Simulation summary

DFT-PBE run on Hf2Ti2CN3 (space group Pmm2), +1.5% equibiaxial strain in (010) finished: DOS within ~0.2 eV of EF = 0.370 states/eV per atom, E(ε) − E(0) = 8.119 meV per atom, ⟨σ∥⟩ (tension positive) = 7.882 GPa
DFT (LDA) run on HfTiOs2As2 (hafnium titanium osmium arsenide) (space group Amm2), +0.5% equibiaxial strain in (100) finished: volume = 15.3 Å3/atom
DFT-PBEsol run on CdZn4S5 (cadmium zinc sulfide) (space group R3m), +2.4% biaxial strain parallel to (10-10), zero out-of-plane strain finished: nearest-neighbor distance averaged over all atoms = 2.376 Å, shortest center-to-vertex distance in the Zn coordination polyhedron = 2.355 Å, largest Zn–ligand distance in the first coordination shell = 2.385 Å
MACE-MPA-0 (machine-learned potential) run on ZnRuAs2 (zinc ruthenium arsenide) (space group R3m) finished: volume = 22.0 Å3/atom
DFT (r2SCAN) run on In3GaPAs3 (space group Pmm2), -3% biaxial strain in the (001) plane finished: theoretical minimum direct energy gap = 0.495 eV
DFT-PBEsol run on matlockite (PbFCl) finished: volume = 20.7 Å3/atom [expt.: volume 20.40 Å³/atom (diffraction)]
DFT-PBEsol run on Ti3CrMo2N6 (titanium chromium molybdenum nitride) (space group P-6), +0.75% equibiaxial strain in (0001) finished: DOS within ~0.4 eV of EF = 0.313 states/eV per atom, near-EF spin polarization = 21.09 %, maximum local spin moment = 0.531 Bohr magnetons, E(ε) − E(0) = 2.049 meV per atom, ⟨σ∥⟩ (tension positive) = 4.623 GPa
GLLB-SC run on KNCO (space group R3m) finished: average electron effective mass = 0.70 mₑ
r²SCAN+rVV10 run on AuO4I (space group I-42m) finished: DOS within ~0.2 eV of EF = 0.194 states/eV per atom
DFT-PBEsol run on MnRuP2 (manganese ruthenium phosphide) (space group P21/m) finished: lattice parameter a = 5.441 Å, b lattice parameter = 2.954 Å, c lattice constant = 6.029 Å, theoretical density = 7.472 g/cc, nearest-neighbor distance averaged over all atoms = 2.281 Å, interaxial angle β in the conventional cell = 90.74 °
DFT-PBEsol run on 1T-tantalum diselenide finished: DOS within ~0.2 eV of EF = 0.507 states/eV per atom, Fermi velocity averaged over the Fermi surface = 5.413 10⁵ m/s
GW (G₀W₀@PBE) run on SnSi3O8 (space group P2/m), +1.5% uniaxial strain along [001] finished: theoretical minimum direct energy gap = 5.268 eV